{"compound": "Bi2NiO6", "space_group": "P42/mnm", "system": "start: HSE06", "method": "DFT (HSE06)", "band gap of the HSE06 run from which G0W0 starts [eV]": 0.63}
{"compound": "Nb2F5", "space_group": "Im-3m", "method": "r2SCAN+rVV10", "density-of-states mass of the electrons [mₑ]": 12.79, "density-of-states mass of the holes [mₑ]": 7.45, "electrons' least distance to the next band, among the states near their edge [eV]": 1.11, "distance from the electrons' edge to the other spin's [eV]": 0.94, "electrons' distance to the next band at their edge [eV]": 1.32, "holes' least distance to the next band, among the states near their edge [eV]": 1.07}
{"compound": "K4IrO5", "space_group": "C2", "method": "r²SCAN", "largest atomic moment [μB]": 0.34, "magnetisation [T]": 0.06}
{"compound": "Ba3Mg2Bi4", "space_group": "C2/m", "system": "(10-1) surface", "method": "r2SCAN+rVV10", "surface energy [J/m²]": 0.57}
{"compound": "LiWO2(PO4)", "space_group": "Pna21", "method": "r²SCAN", "hole self-trapping energy [eV]": 0.733, "depth of the self-trapped hole's level [eV]": 2.00}
{"compound": "zinc-blende InP", "space_group": "F-43m", "system": "Ge on P's site", "method": "r2SCAN+rVV10, against HSE06's band edges", "defect's acceptor level, above the valence-band top [eV]": 0.24, "defect's deepest level, from the nearer band edge [eV]": 0.24, "peak of the defect's emission [eV]": 1.07, "defect's classical barrier to capture [eV]": 2.65}
{"compound": "Mg2Te3O8", "space_group": "C2/c", "method": "r²SCAN", "electronic permittivity by r2SCAN": 3.69}
{"compound": "CaMn3(P2O7)2", "space_group": "P21/c", "method": "r²SCAN", "remark": "the magnetic order is undecided", "largest atomic moment [μB]": 4.23, "magnetisation [T]": 0.22, "lead of parallel spins over the best other order [meV per magnetic atom]": -7}
{"compound": "AgMg2InS4", "space_group": "Pmn21", "method": "r²SCAN", "density [g/cm³]": 3.51, "energy above competing phases [meV/atom]": 14, "cohesive energy [eV/atom]": 3.68}
{"compound": "AcGaO3", "space_group": "Pm-3m", "method": "r²SCAN", "density [g/cm³]": 9.33, "energy above competing phases [meV/atom]": -43, "cohesive energy [eV/atom]": 5.94}
{"compound": "ordered ZnGe0.9375Si0.0625O3", "space_group": "R3", "method": "r2SCANh", "energy of formation [eV per atom]": -1.82}
{"compound": "ordered Mg0.5Hg0.5SnAs2", "space_group": "I-4", "system": "Hg_As center", "method": "a hydrogen-like model (on r2SCAN+rVV10's band mass)", "remark": "a hydrogen-like estimate", "defect's donor level by DD-RSH-CAM, below the conduction-band bottom [eV]": 0.00}
{"compound": "Zr3SiO8", "space_group": "I-42m", "system": "interstitial Al", "method": "r²SCAN", "volume that one added Al atom takes up [Å³]": 18.5, "change of the cell's net moment with one Al atom added [μB]": 3}
{"compound": "BaRu4Sn6", "space_group": "I-42m", "method": "r²SCAN", "volume [Å³ per atom]": 22.0}
{"compound": "Zr5Ge2", "space_group": "C2/c", "method": "r²SCAN", "volume [Å³ per atom]": 21.1}
{"compound": "sarcopside-type Ni3(PO4)2", "space_group": "P21/c", "method": "r2SCAN+U", "energy of formation [eV per atom]": -2.00}
{"compound": "Ga7Re(BF4)8", "space_group": "P1", "method": "r²SCAN", "remark": "the magnetic order is undecided", "largest atomic moment [μB]": 3.77, "magnetisation [T]": 0.10, "lead of parallel spins over the best other order [meV per magnetic atom]": 0.0}
{"compound": "MgPt2Ga2", "space_group": "P-3m1", "method": "r²SCAN", "volume [Å³ per atom]": 16.9}
{"compound": "Al9Sb8N", "space_group": "P1", "method": "r²SCAN", "calculated band gap [eV]": 0.65}
{"compound": "Ag2SnSe3", "space_group": "Cc", "system": "temperature: 300, doping: 19", "method": "r²SCAN", "complexity factor with 10¹⁹ electrons per cm³ at 300 K": 0.9, "ratio of the best axis's peak power factor with electrons at 300 K to the worst axis's at that doping": 1.4, "complexity factor with 10¹⁹ holes per cm³ at 300 K": 3.1, "ratio of the best axis's peak power factor with holes at 300 K to the worst axis's at that doping": 2.1}
{"compound": "ZrCuSn", "space_group": "Pnma", "system": "(101) surface", "method": "r²SCAN", "remark": "on (101), next to Cu, Sn and Zr", "energy of H2's fragments side by side in r2SCAN [eV]": -1.28}
{"compound": "ScTaN2", "space_group": "R-3m", "system": "(10-14) surface", "method": "the study of adsorption in HSE06+D4 (starting from r2SCAN's structures)", "adsorption energy of O by HSE06+D4 [eV]": -1.35}
{"compound": "PrZnSbO", "space_group": "P4/nmm", "method": "r2SCAN+rVV10", "volume [Å³ per atom]": 20.8}
{"compound": "CaLaMgSbO6", "space_group": "Pc", "method": "HSE06", "volume [Å³ per atom]": 12.3}
{"compound": "Pb5Bi3", "space_group": "I4/mcm", "system": "(213) surface", "method": "r2SCAN+rVV10", "surface energy [J/m²]": 0.45}
{"compound": "CuCd2AlS4", "space_group": "I-42m", "system": "(102) surface", "method": "r²SCAN", "surface energy [J/m²]": 0.55}
{"compound": "Sb2OSe2", "space_group": "C2/m", "method": "r2SCAN+rVV10", "bulk modulus [GPa]": 30}
{"compound": "ScHf3N4", "space_group": "C2/m", "system": "(31-1) surface", "method": "r²SCAN", "work function [eV]": 1.93}
{"compound": "Y2Zn3Ge", "space_group": "Pmc21", "method": "r²SCAN", "net moment [μB per atom]": 0.00}
{"compound": "alpha-Ag3VO4", "method": "HSE06", "static permittivity": 10.0, "expt.": "static permittivity = 13 (polycrystal, 92% dense, 298 K, AC impedance spectroscopy)"}
{"compound": "scheelite-type ZrGeO4", "method": "r2SCAN+rVV10", "elongation of the equilibrium shape": 1, "flatness of the equilibrium shape": 1.286, "share of the equilibrium shape on its main form of face [%]": 31, "mean surface energy of the equilibrium shape [J/m²]": 1.67, "formation energy of a 5 nm particle [eV per atom]": -2.738, "sphericity of the equilibrium shape": 0.95}
{"compound": "MgSnAsP", "space_group": "I212121", "system": "Ge_As center", "method": "the study of a defect (r2SCAN+rVV10, against HSE06's band edges)", "defect's formation energy in mid-gap, under the growth that favours it [eV]": 1.45}